{"compound": "tetragonal intermetallic TaNb₆", "space_group": "I4/mmm, #139", "method": "GFN1-xTB (tight binding)", "shear modulus (Hill average) [GPa]": 42.07, "Young's modulus (Hill average) [GPa]": 111.9, "elastic constant C11 [GPa]": 156.9, "elastic constant C12 [GPa]": 88.32, "elastic constant C13 [GPa]": 86.56, "elastic constant C33 [GPa]": 153.4}
{"compound": "orthorhombic BaPtO₃ (barium platinum oxide)", "space_group": "Cmcm, #63", "method": "MACE-MPA-0 (machine-learned potential)", "shear modulus (Hill average) [GPa]": 51.56, "Young's modulus (Hill average) [GPa]": 136.8, "Poisson's ratio (Hill average)": 0.326, "longitudinal speed of sound in a polycrystal [km/s]": 4.750, "transverse speed of sound in a polycrystal [km/s]": 2.413, "elastic Debye temperature [K]": 332.0}
{"compound": "tetragonal CaWO₄ (calcium tungsten oxide)", "space_group": "I4₁/a, #88", "method": "GGA-PBEsol", "shear modulus (Hill average) [GPa]": 28.36, "Young's modulus (Hill average) [GPa]": 76.24, "elastic constant C11 [GPa]": 142.0, "elastic constant C12 [GPa]": 70.47, "elastic constant C13 [GPa]": 45.95, "expt.": "shear modulus = 37.18 GPa (tetragonal, 295 K, Hill average of single-crystal elastic constants), Young's modulus = 96 GPa, C11 = 143 GPa (single crystal, 293 K), C12 = 65.2 GPa (1.5 K, ultrasound velocities), C13 = 56.2 GPa (at 300 K)"}
{"compound": "Cu2CdSiSe2Te2", "space_group": "Fmm2", "method": "PET-OMAD-S (machine-learned potential)", "shear modulus (Hill average) [GPa]": 21.38, "Young's modulus (Hill average) [GPa]": 57.25, "Poisson's ratio (Hill average)": 0.339, "longitudinal speed of sound in a polycrystal [km/s]": 3.908, "transverse speed of sound in a polycrystal [km/s]": 1.929, "elastic Debye temperature [K]": 221.7}